According to HSEsol, Cu16Zn8Sn7AsPTe7Se24 in Cm has a magnetization M of 0.0 μ_B/atom.
According to r²SCAN, Ba5Ta2O10 in Ama2 has a magnetization M of 0.0 μ_B/atom.
According to r²SCAN, VRe2(102) in I4/mmm has a work function Φ of 4.3 eV.
At the r²SCAN level, MnNi2CdSn in P3m1 (remark: the magnetic order is undecided) shows a largest site-resolved magnetic moment of 3.91 Bohr magnetons, a μ_0M_s of 0.00 T, an unsigned degree of spin polarisation at EF of 0.00 % and an energy of the lowest non-ferromagnetic order relative to the ferromagnetic state of -1 meV per magnetic atom.
At the r²SCAN level, Ni4Pt in I4/m shows a density of 12.30 g/cc, an energy above the convex hull of competing phases of 5 meV/atom, a cohesive energy per atom of 4.92 eV atom⁻¹ and a total density of states (TDOS) at EF of 1.11 per eV per atom.
According to r²SCAN, AgNb2Se4 in Cmcm (remark: the magnetic order is undecided) has a magnetization M of 0.0 μ_B/atom.
According to r2SCANh, TiWO5 in Pnma has a formation energy per atom of -2.7 eV atom⁻¹.
According to HSE06, Sc2Cr3O12 in Pbcn has a calculated minimum vertical gap between the valence and conduction bands of 3.83 eV.
According to r2SCAN+U, MnVO4 in C2/c has a magnetization M of 0.0 μ_B/atom.
According to r²SCAN, kesterite-type Cu2MgSnSe4 has a modulus of elasticity in shear of 23 GPa and a Young's modulus E of 60 GPa.
According to r²SCAN, Sr5LaAlHf3Ge2O18(010) in Cm (against: GaN) (remark: a learned potential puts a cut that couldn't be used 0.20 J/m² lower) has a depth of the valence band maximum below the vacuum level in semilocal DFT of 6.73 eV and a depth of the conduction band minimum below the vacuum level in semilocal DFT of 1.85 eV.
At the r2SCAN+U+rVV10 level, CuZrO3(11-1) in P2_1/c shows a specific surface energy of 1.2 J/m^2.
According to r²SCAN, KNaAg2Zn2Si2O8 in P1 has a magnetization M of 0.0 μ_B/atom.
At the r²SCAN level, Ra2CeOsO6 in R-3m (remark: the magnetic order is undecided) shows a largest site-resolved magnetic moment of 0.91 Bohr magnetons and a μ_0M_s of 0.00 T.
According to HSE06, Ru2ZrSn in Fm-3m has a calculated minimum vertical gap between the valence and conduction bands of 0.53 eV and a calculated fundamental gap including spin–orbit effects of 0.46 eV.
At the r2SCAN+rVV10 level, CsBO2 in R-3c shows a formation energy per atom of -2.5 eV atom⁻¹. Measurements on CsBO2 (R-3c) find a formation enthalpy of -976.8 kJ/mol (298.15 K, solution calorimetry).
According to HSE06, M'-YTaO4 in P2/c has a calculated band gap Eg of 5.8 eV. In the lab, it shows an optical gap of 5.1 eV (at an unstated temperature, from absorption and luminescence, on a powder).
According to r2SCAN+rVV10, Sr2Bi2O7 in Imma has a calculated band gap Eg of 0.8 eV.
According to an optimally tuned hybrid (PBE-based), Ac3AgSiSe7 in P6_3 has a short-range HFX fraction αSR (tuned) of 35.5 % and a Wannier function spread (tuning orbital) of 2.69 Å².
At the r²SCAN level, Tc2CoRu in Cmcm shows an atomic volume of 13 A^3/atom.
At the r2SCAN+rVV10 level, AgCoTe4(001) in P2_1/c shows a specific surface energy of 0.5 J/m^2.
At the r2SCAN+rVV10 level, the (100) surface of CuCdZnTe3 in C2/m (remark: may be polar) shows a specific surface energy of 0.3 J/m^2.
At the DD-r2SCANH with spin-orbit coupling level, YInS2 in R-3m shows a calculated band gap Eg of 1.8 eV.
At the r2SCAN+rVV10 level, AgI in Fm-3m shows an atomic volume of 28 A^3/atom. As measured, AgI (P6mm) has a volume of 34.45 Å³/atom (diffraction).